Simulation summary

lanthanum orthotantalate (LaTaO4) [Cmc21, No. 36]
functional: MACE-MPA-0 (machine-learned potential)
cell volume per atom: 14.1 A^3/atom
measured: volume 13.70 Å³/atom (diffraction)

Ga7InS3Se5 [P3m1, No. 156], (0001) biaxial strain, ε = -3%
functional: HSE06+D3
cell volume per atom: 23.4 A^3/atom

CdHgZn4S6 [P3m1]
functional: MACE-MPA-0+D3(BJ) (machine-learned potential)
cell volume per atom: 21.4 A^3/atom

CuNb4Rh [Cmmm, No. 65]
functional: r2SCAN-L
cell volume per atom: 16.7 A^3/atom

AgAu2Cu2Sn2 [C2/m, No. 12]
functional: PBEsol
cell volume per atom: 17.8 A^3/atom

CoFe7 [Fm-3m, No. 225]
functional: PBEsol
remark: doubtful
cell volume per atom: 10.0 A^3/atom

AlFe4Hf4In3Ir2Rh2 [Fmm2, No. 42]
functional: PET-OMat-S (machine-learned potential)
cell volume per atom: 15.8 A^3/atom

HNiSe2 [Pmn21, No. 31]
functional: r2SCAN+rVV10
cell volume per atom: 16.8 A^3/atom

Ga4In2SeTe5 [Cm, No. 8]
functional: PET-MAD-S 1.6+D3(BJ) (machine-learned potential)
cell volume per atom: 31.1 A^3/atom

As2BaHf [P63/mmc, No. 194]
functional: SevenNet-l3i5 (machine-learned potential)
cell volume per atom: 27.0 A^3/atom

FO4SeTl3 [I4/mcm, No. 140], ε_[001] = -1.2%, uniaxial
functional: PBEsol
cell volume per atom: 18.3 A^3/atom

BiO8SbTl2 [Immm, No. 71]
functional: r2SCAN
cell volume per atom: 13.8 A^3/atom

Eu4In3Mg [R-3m, No. 166]
functional: PET-OMat-S (machine-learned potential)
cell volume per atom: 31.2 A^3/atom

CrMoRu6 [P-6m2], +3% uniaxial strain along [11-20]
functional: MACE-MPA-0 (machine-learned potential)
cell volume per atom: 14.2 A^3/atom

Pt3AuPd2Cu6 [I4mm], +1.5% biaxial strain in the (100) plane
functional: PET-OMat-S (machine-learned potential)
cell volume per atom: 14.1 A^3/atom

AgCdY [C2/m, No. 12]
functional: r2SCAN
remark: doubtful: it relaxed to a cell whose proportions differ from the given one's by over 8%
cell volume per atom: 23.0 A^3/atom

half-Heusler TiNiSn [F-43m]
functional: SevenNet-0 (machine-learned potential)
cell volume per atom: 17.5 A^3/atom
measured: volume 17.47 Å³/atom (diffraction)

CaCuO2 [P21/m, No. 11], at p = 6 GPa
functional: SevenNet-0 (machine-learned potential)
cell volume per atom: 12.0 A^3/atom

InMgRbTe2 [Cmme, No. 67]
functional: vdW-DF3-opt2
cell volume per atom: 40.0 A^3/atom

K2Na2PoSe [P4/nmm]
functional: HSE06
cell volume per atom: 33.3 A^3/atom

B3Ca2N6NaSr2 [Fmmm, No. 69]
functional: revTPSS
cell volume per atom: 14.4 A^3/atom

Ag2HfWO6 [Fm-3m]
functional: PBEsol
cell volume per atom: 12.4 A^3/atom

Zr5C4 [R-3m]
functional: GAM
cell volume per atom: 14.4 A^3/atom

GaNaO8W2 [P-3m1, No. 164]
functional: PBEsol
cell volume per atom: 14.7 A^3/atom

Ag2AlCl6FeI2 [P1, No. 1], spin-polarized, FM
functional: r2SCAN
cell volume per atom: 31.7 A^3/atom

ditantalum pentoxide (Ta2O5) [I4/mmm, No. 139]
functional: PBEsol
cell volume per atom: 18.9 A^3/atom
measured: Ta2O5 (Pmmm): volume 12.73 Å³/atom (diffraction)

SiH8 [I-4m2], at 2 GPa
functional: rev-vdW-DF2
cell volume per atom: 8.8 A^3/atom

B5P2As2Sb [R3m]
functional: GFN1-xTB (tight binding)
cell volume per atom: 13.3 A^3/atom

Cs2F6RhTl [Fm-3m, No. 225]
functional: HSE06
cell volume per atom: 20.2 A^3/atom

C2Sc4SeSn [P-6m2, No. 187]
functional: PBEsol
cell volume per atom: 16.9 A^3/atom

CdCu2GeS3Se [P1, No. 1], P1 ordering, 50% unlike pairs
functional: r2SCAN
cell volume per atom: 20.6 A^3/atom

InSbS2 [C2/m]
functional: PET-OMat-S (machine-learned potential)
cell volume per atom: 27.6 A^3/atom